ordered AlP0.2As0.8 (No. 82), biaxial ε∥ = -1.5%, (001) plane by GFN1-xTB (tight binding) (remark: without LO-TO splitting) -> top optical phonon 411 cm⁻¹
ordered Mg0.5Zn0.5O (No. 123), +3% (001) biaxial strain, out-of-plane dimension fixed by DFT (PBE) -> energy relative to the unstrained cell 17.26 meV/atom, mean in-plane stress, positive in tension 8.841 GPa
GeSi2N4 (No. 160) by DFT-LDA -> mean electronic relative permittivity 5.841
PbZrO3 (Amm2), +3% biaxial strain in the (001) plane, other dimensions held by MACE-MPA-0 (machine-learned potential) -> energy relative to the unstrained cell 25.66 meV/atom, mean in-plane stress, positive in tension 8.416 GPa
In2O (Pn-3m) by DFT (PBEsol) -> density of states within about 0.2 eV of the Fermi level 0.505 states/eV per atom
RuNiCu (No. 42), pressurized to 15 GPa by PET-OMAD-S (machine-learned potential) -> volume 11 Å³ per atom
PbO, nanosheet, uniaxially strained by +0.5% along a shortest lattice vector by DFT (PBEsol) -> ionization potential 4.8 eV
ordered Si1.5Ge0.5C (No. 119) by SCAN -> theoretical band gap 0.0 eV
Mg4As2S (P-6m2) by DFT (PBEsol) -> energy of formation -0.6 eV per atom
trigonal Se (P3221), -3.6% biaxial strain in the (0001) plane, other dimensions held by optB88-vdW -> lowest optical phonon at the zone centre (negative if imaginary) 130.8 cm⁻¹
Co4HfZrSi4 (C2/m), -2.4% biaxial strain in the (001) plane, other dimensions held by PET-OMat-S (machine-learned potential) -> energy relative to the unstrained cell 21.67 meV/atom, mean in-plane stress, positive in tension -11.42 GPa
CsRbLi4Br6 (No. 12) by DFT (PBEsol) -> mean electron mass 0.35 electron masses
Hf2Pd (No. 139), in the Hf2Cu lattice by r2SCAN meta-GGA -> density of states within about 0.2 eV of the Fermi level 0.659 states/eV per atom, mean Fermi velocity 4.390 10⁵ m/s
24R-ZnS, -1% uniaxial deformation along [0001] by DFT (PBEsol) -> volume 19 Å³ per atom [experiment: unstrained ZnS (8-layer polytype, P63mc): volume 19.71 Å³/atom (diffraction)]
ordered Ga0.5Al0.5As (No. 8), +1.5% uniaxial deformation along [100] by DFT (PBEsol) -> energy relative to the unstrained cell 1.948 meV/atom, uniaxial stress, positive in tension 1.841 GPa
Nb2O5 (P21/m) by HSE06@PBE -> theoretical smallest direct gap 4.796 eV [experiment: Nb2O5 (orthorhombic, Pbam): band gap 3.5 eV]
AlBNP (No. 187), biaxial ε∥ = -1%, (0001) plane by PBE+D3 -> energy relative to the unstrained cell 5.568 meV/atom, mean in-plane stress, positive in tension -6.047 GPa
ordered Ge0.125Si0.875 (No. 146) by DFT (PBE) -> density of states within about 0.2 eV of the Fermi level 0.114 states/eV per atom
CdZn6Se3Te4 (No. 160) by PET-MAD-S 1.6 (machine-learned potential) -> shear modulus (Hill average) 23.91 GPa, Young's modulus (Hill average) 61.85 GPa, elastic constant C11 85.42 GPa, elastic constant C12 32.32 GPa, elastic constant C13 28.67 GPa, elastic constant C33 98.70 GPa
ferroelectric orthorhombic ZrO2 by DFT-LDA (remark: doubtful: it includes the strain energy of another functional's geometry) -> energy relative to the fluorite structure -18.40 meV/atom
NbMo3Se8 (No. 25) by r2SCAN+D3(BJ) -> longest distance from Mo to its first shell of neighbours 2.538 Å
MgCu2-type LuAl2 by rev-vdW-DF2 -> density of states within about 0.2 eV of the Fermi level 0.612 states/eV per atom, shear modulus (Hill average) 63.48 GPa, Young's modulus (Hill average) 152.7 GPa, elastic constant C11 185.0 GPa, elastic constant C12 36.05 GPa, elastic constant C44 57.07 GPa
Ti4FeIr2Cu (R-3m) by MACE-MPA-0 (machine-learned potential) -> shear modulus (Hill average) 47.57 GPa, Young's modulus (Hill average) 131.0 GPa, elastic constant C11 261.8 GPa, elastic constant C12 151.4 GPa, elastic constant C13 119.7 GPa, elastic constant C33 289.8 GPa
RbSbF6 (No. 148) by PBE0@PBE -> theoretical smallest direct gap 8.268 eV